Calculated properties

We ran HSE06 hybrid DFT on PtRh₂Ru in I4̄m2, no. 119 (uniaxially strained by +1.5% along [001]) and found that its computed VBM–CBM gap is 0.00 eV.
We ran HSE06 hybrid DFT on Ba2CaWO6 in C2/m and found that its computed VBM–CBM gap is 4.35 eV. Experiment gives Ba2CaWO6 (I4/m) a band gap of 3.6 eV (powder, diffuse reflectance).
We ran DD-RSH-CAM on bixbyite Al2O3 in Ia-3 and found that its computed VBM–CBM gap is 9.50 eV. Measurements on Al2O3 (phase not stated) find a band gap of 8.7 eV (approximate value).
When TlLiMg₂Se₄ in Cm, no. 8 is calculated with r2SCAN meta-GGA, the computed VBM–CBM gap is 0.86 eV.
We ran HSE06 hybrid DFT on Mg₆SeS₅ in P6̄2m, no. 189 and found that its computed VBM–CBM gap is 4.23 eV.
We ran HSE06+D3(BJ) on V₃S₂ in I4/mmm, no. 139 (at 1.5 gigapascals) and found that its computed VBM–CBM gap is 0.00 eV.
We ran optB86b-vdW on ordered TaSi₀.₅Ge₁.₅ in P3m1, no. 156 and found that its computed VBM–CBM gap is 0.00 eV. Measurements on TaSi0.5Ge1.5 (alloy) find a band gap of 0 eV (metallic, no gap).
We ran DFT (PBEsol) on Ba2AsCl in R-3m and found that its computed VBM–CBM gap is 0.98 eV.
When alpha-LiAlO2 in R-3m is calculated with HSE06@PBE, the computed VBM–CBM gap is 8.32 eV.
We ran HSE06 hybrid DFT on Zn₂La₂PSbO₂ in P4mm, no. 99 and found that its computed VBM–CBM gap is 0.86 eV.
We ran r2SCAN meta-GGA on Mg₃BeSeTeS₂ in Cm, no. 8 (uniaxially strained by +0.8% along [010]) and found that its computed VBM–CBM gap is 3.18 eV.
We ran HSE06 hybrid DFT on KZnSH in R-3m and found that its computed VBM–CBM gap is 3.64 eV.
We ran B3PW91 on Al₂GaP₃ in C222, no. 21 and found that its computed VBM–CBM gap is 2.74 eV.
When Al₂RuTi in F4̄3m, no. 216 (at 8 gigapascals) is calculated with B1WC, the computed VBM–CBM gap is 1.27 eV.
When Cd₂KRbAs₂ in P4mm, no. 99 is calculated with mTASK, the computed VBM–CBM gap is 1.31 eV.
When SnGe5Si2 in Cmm2 is calculated with HSE06 hybrid DFT, the computed VBM–CBM gap is 0.47 eV.
We ran r2SCAN meta-GGA on Zn₃MnN in P4/mmm, no. 123 and found that its computed VBM–CBM gap is 0.00 eV.
When ordered CdSe₀.₅Te₀.₅ in R3m, no. 160 (uniaxially strained by -2% along [0001]) is calculated with PBEsol+D3(BJ), the computed VBM–CBM gap is 0.19 eV.
When GaBiAg₂Se₄ in I4̄, no. 82 (in the Ag₂InGaSe₄ lattice) is calculated with HSE06 hybrid DFT, the computed VBM–CBM gap is 1.79 eV.
When Al₃Ni₂Sr in P6/mmm, no. 191 is calculated with r2SCAN meta-GGA, the computed VBM–CBM gap is 0.00 eV.
When SiSbSe₃ in R3̄, no. 148 is calculated with PBEsol+D3(BJ) (remark: doubtful: the gap is so narrow that the bands may be crossed or inverted), the computed VBM–CBM gap is 0.07 eV.
When AcBaO₂Br in I4mm, no. 107 is calculated with DFT (PBEsol), the computed VBM–CBM gap is 2.96 eV.
We ran DFT-LDA on MgSO4 in Cmcm and found that its computed VBM–CBM gap is 5.56 eV.
We ran HISS on Au₂Pt in Cmcm, no. 63 and found that its computed VBM–CBM gap is 0.00 eV.
We ran DFT (PBEsol) on CuFr₄Br₃ in Cmmm, no. 65 and found that its computed VBM–CBM gap is 2.11 eV.
When Ir₂CaBaGe₆ in Amm2, no. 38 (at 9 gigapascals) is calculated with HSE06 hybrid DFT, the computed VBM–CBM gap is 0.00 eV.
We ran HISS+SOC on AlGa₄ScSb₆ in P3m1, no. 156 and found that its computed VBM–CBM gap is 0.87 eV.
When PdCa₃As₄ in Immm, no. 71 is calculated with DFT-LDA, the computed VBM–CBM gap is 0.00 eV.
When LuScB2O6 in R-3 (-1% uniaxial strain along [0001]) is calculated with CAM-B3LYP, the computed VBM–CBM gap is 9.98 eV.
We ran HSE06 hybrid DFT on C40 chromium disilicide ((0001) biaxial strain, ε = -3%) and found that its computed VBM–CBM gap is 1.46 eV. In the lab, unstrained CrSi2 (C40 hexagonal, P6222) shows a band gap of 0.35 eV (indirect).
When BiCo₄In₄Sb₃ in P4̄3m, no. 215 (uniaxially strained by +1% along [110]) is calculated with rVV10, the computed VBM–CBM gap is 0.00 eV.
We ran DFT (PBEsol) on Hf2MoAu in P4/mmm and found that its computed VBM–CBM gap is 0.00 eV.